Calculated properties

Task: estimate the mBEEF result for Lu4Sc2IrO12 (lutetium scandium iridium oxide) [P1] (remark: doubtful: it includes the strain energy of another functional's geometry).
Answer: formation energy -3.18 eV/atom

Task: estimate the optB88-vdW result for Ta2Ir2Au intermetallic [P4/mbm] (remark: doubtful: it includes the strain energy of another functional's geometry).
Answer: formation energy -0.43 eV/atom

Q: What does revTPSS give for AlVO4 (aluminum vanadium oxide) [Cmcm] (remark: doubtful: it includes the strain energy of another functional's geometry)?
A: The formation energy is -2.53 eV/atom.

Q: What does HSE06 give for ZrCuAl intermetallic [P-62m] (remark: doubtful: it includes the strain energy of another functional's geometry)?
A: The formation energy is -0.45 eV/atom.

Task: estimate the MACE-MPA-0 (machine-learned potential) result for Ca12Sn3SiO4 [P4/mmm].
Answer: formation energy -1.65 eV/atom

Q: What does HSE06 give for Mo2IrPt5 [Amm2] (remark: doubtful: it includes the strain energy of another functional's geometry)?
A: The formation energy is -0.26 eV/atom.

Q: What does SevenNet-0 (machine-learned potential) give for Ti3WRu4 intermetallic [R-3m]?
A: The formation energy is -0.59 eV/atom.

Q: What does PBEsol give for stannite Cu2HgSiTe4 [I-42m]?
A: The formation energy is -0.09 eV/atom.

Q: What does HSE06 give for Al5Ga3As6Sb2 [Cm]?
A: The formation energy is -0.46 eV/atom.

Task: estimate the r²SCAN+SOC result for Zr2Mo3Ge4 (zirconium molybdenum germanide) [P21/c] (remark: doubtful: it includes the strain energy of another functional's geometry).
Answer: formation energy -0.49 eV/atom

Q: What does r²SCAN+D3(BJ) give for AuBiO2 [P21/m]?
A: The formation energy is -0.82 eV/atom.

Q: What does mBEEF give for HgTeCl [P-1] (remark: doubtful: it includes the strain energy of another functional's geometry)?
A: The formation energy is -0.49 eV/atom.

Q: What does N12 give for WSb2S [C2/m] (remark: doubtful: it includes the strain energy of another functional's geometry)?
A: The formation energy is -0.27 eV/atom.

Q: What does PBEsol give for Ru3Co6Cu5 [P3m1] (remark: doubtful)?
A: The formation energy is 0.15 eV/atom.

Task: estimate the MACE-MPA-0 (machine-learned potential) result for BaZrO3 (barium zirconium oxide) [Imma].
Answer: formation energy -3.38 eV/atom
As measured, BaZrO3 (Pm-3m) has a formation enthalpy of -1780 kJ/mol (298 K, Barin's thermochemical tables).

Task: estimate the OFR2 result for RbKCl2 (rubidium potassium chloride) [Fm-3m] (remark: doubtful: it includes the strain energy of another functional's geometry).
Answer: formation energy -2.02 eV/atom